DFT results

We ran r2SCAN+D3(BJ) on a two-dimensional (2D) nanosheet of YHBrI (space group R3m, rhombohedral) (layer count 2) and found that its cleavage energy is 0.24 J/m2. When the neutral point defect V_{Pb} in a sheet of PbZnTe₂ (36-atom simulation cell) is calculated with HISS (remark: doubtful), the ionisation energy is 6.09 eV. We ran GGA-PBEsol on the neutral point defect V_{Ge} (site 2 of 2) in 4H-germanium carbide (32-atom simulation cell) (remark: doubtful) and found that its net spin magnetisation per cell is 0.438 μ_B and its maximum site-projected spin moment is 0.240 μ_B. We ran WC on KAuS3 (space group C2/c) and found that its calculated E_gap is 1.69 eV. We ran r²SCAN on the (110) surface of Nb4CrN5 (space group I4/m) (9.7 Å film) and found that its density of states within about 0.2 eV of the Fermi energy is 0.399 states/eV per atom, its spin polarization near the Fermi level is 4.31 % and its maximum site-projected spin moment is 2.514 μ_B. We ran HLE17 on the point defect Pt_{Ag} in Mg₂AgGaSe₄ (space group I-42m, tetragonal) (substitution level 1/8) and found that its net spin magnetisation per cell is 0.996 μ_B and its maximum site-projected spin moment is 0.558 μ_B. We ran r²SCAN on K₂CoV₂O₇ (space group P-42₁m, tetragonal) and found that its maximum site-projected spin moment is 2.512 μ_B. When Sc₂NiAl₄Ge₂ (space group I4/mmm, tetragonal) is calculated with r²SCAN, the lattice parameter along the a axis is 4.028 angstrom, the unit cell dimension c is 18.70 angstrom, the mass per unit volume is 4.397 g/cc, the average nearest-neighbor distance is 2.542 angstrom and the minimum distance between any two atoms is 2.402 angstrom. When the (010) surface of Ca₂PtAu (space group P2₁/m, monoclinic) (d_slab = 6.6 Å) is calculated with HSE06 (remark: doubtful: it includes the strain energy of another functional's geometry), the γ_surf is 0.85 J/m2. We ran BEEF-vdW on the (110) surface of half-Heusler ScPtSn (d_slab = 4.5 Å) and found that its density of states within about 0.2 eV of the Fermi energy is 1.346 states/eV per atom. When ordered Zr₀.₅Ti₀.₅Te₂ (space group P2/m, monoclinic) is calculated with PBEsol+DMFT, the largest persistent d-electron local moment in the paramagnet is 0.128 μ_B and the instantaneous d-shell moment (maximum over sites) is 1.533 μ_B. When the (11-20) surface of MoRu₇ (space group P-6m2, hexagonal) (d_slab = 5.4 Å) is calculated with HISS, the density of states within about 0.2 eV of the Fermi energy is 0.793 states/eV per atom. We ran r2SCAN-L on LaPt₄Ni (space group P6/mmm, hexagonal) and found that its cell volume per atom is 18.1 Å^3/atom. When Cr₃Si₄ (space group I4/mmm, tetragonal) is calculated with GGA-PBEsol (remark: without LO-TO splitting), the highest optical phonon frequency at Γ is 475 cm⁻¹. We ran r²SCAN on the point defect I_{Cl} in Na₂H₄BO₄Cl (space group P4/nmm, tetragonal) (substitution level 1/4) and found that its calculated largest spacing between adjacent energy levels near the Fermi level is 5.454 eV and its calculated energy gap between occupied and unoccupied states is 5.454 eV. We ran MACE-MPA-0 (machine-learned potential) on Si₅Ge₂CSn₂ (space group Cm, monoclinic) and found that its Hill shear modulus is 31.15 GPa, its Young's modulus E in the Hill approximation is 81.07 GPa, its Γ-point frequency of the computational cell's topmost phonon branch is 588.2 cm⁻¹, its ΔH_mix relative to Si₅Ge₃Sn₂ (Cm) and Si₅C₃Sn₂ (Cm) is 39.09 meV per atom, its Voigt-Reuss-Hill Poisson ratio ν_VRH is 0.301 and its Vickers hardness (empirical model) is 4.704 GPa. When tetragonal LaOBiS₂ is calculated with HSE06+D3(BJ), the calculated E_gap is 1.34 eV. As measured, it has a band gap of 1.0 eV (tetragonal layered, CeOBiS2 type, powder, diffuse reflectance). When the neutral point defect Hᵢ in wurtzite-stannite Cu₂MnGeS₄ (supercell size: 32 atoms, reference: pure elements) is calculated with HSE06 (remark: doubtful: it includes the strain energy of another functional's geometry), the energy of formation is 1.33 eV. We ran HSE06 on the (100) surface of CaCuPtGe₂ (space group I-4m2, tetragonal) (d_slab = 4.2 Å) and found that its density of states within about 0.2 eV of the Fermi energy is 0.338 states/eV per atom. When the (100) surface of CuSn₂ (space group Pnma, orthorhombic) (d_slab = 10.7 Å) is calculated with r2SCAN+SOC (remark: doubtful: it includes the strain energy of another functional's geometry), the γ_surf is 0.56 J/m2. We ran GGA-PBEsol on the (110) surface of Y2RuNi (space group P4/mmm) (9.5 Å film) and found that its γ_surf is 1.54 J/m2. We ran r2SCAN-L on the neutral point defect V_{La} in MgLaSn₆ (space group P4/mmm, tetragonal) (supercell size: 32 atoms, reference: pure elements) (remark: doubtful: it includes the strain energy of another functional's geometry) and found that its energy of formation is 3.09 eV. When the (101) surface of Mg₄Pt₅Al (space group P4/mmm, tetragonal) (d_slab = 8.6 Å) is calculated with r²SCAN, the γ_surf is 1.80 J/m2. When the neutral point defect V_{H} (next to 6 Rb) in ordered Rb₀.₇₅K₀.₂₅H (space group Pm-3m, cubic) (supercell size: 32 atoms, reference: pure elements) is calculated with WC, the energy of formation is 1.31 eV. We ran GGA-PBEsol on the (001) surface of IrPTe (space group P2₁3, cubic) (d_slab = 6.0 Å) and found that its electron affinity is 4.54 eV. When Cu₂FeAlO₄ (space group P-3m1, trigonal) is calculated with BEEF-vdW, the density of states within about 0.2 eV of the Fermi energy is 0.520 states/eV per atom, the spin polarization near the Fermi level is 3.61 % and the maximum site-projected spin moment is 3.654 μ_B. We ran HSE06 on the (11-20) surface of BaSbAsO₆ (space group P312, trigonal) (d_slab = 10.3 Å) and found that its calculated E_gap is 4.41 eV. When a neutral P interstitial in La2PAs (space group P4/mmm) (32-atom cell) is calculated with r²SCAN, the density of states within about 0.4 eV of the Fermi energy is 0.168 states/eV per atom. We ran GGA-PBEsol on the (101) surface of Ti₅AlPb₂ (space group I4/mcm, tetragonal) (d_slab = 9.3 Å) and found that its density of states within about 0.2 eV of the Fermi energy is 1.371 states/eV per atom. When O substituting for F (site 1 of 3) in a sheet of In3SeF7 (1 in 21) is calculated with HSE06 (remark: doubtful), the electron affinity is 7.65 eV. When Rb₂PdH₄ (space group P4₂/mnm, tetragonal) is calculated with HSE06, the m_e* is 0.93 m_0. We ran MACE-MPA-0 (machine-learned potential) on Sr₃AlO (space group Pm-3m, cubic) and found that its Voigt-Reuss-Hill Poisson ratio ν_VRH is 0.202, its longitudinal wave velocity of the polycrystalline aggregate is 4.607 km/s, its transverse wave speed c_T in a polycrystalline solid is 2.817 km/s and its Debye temperature (elastic) is 306.1 K.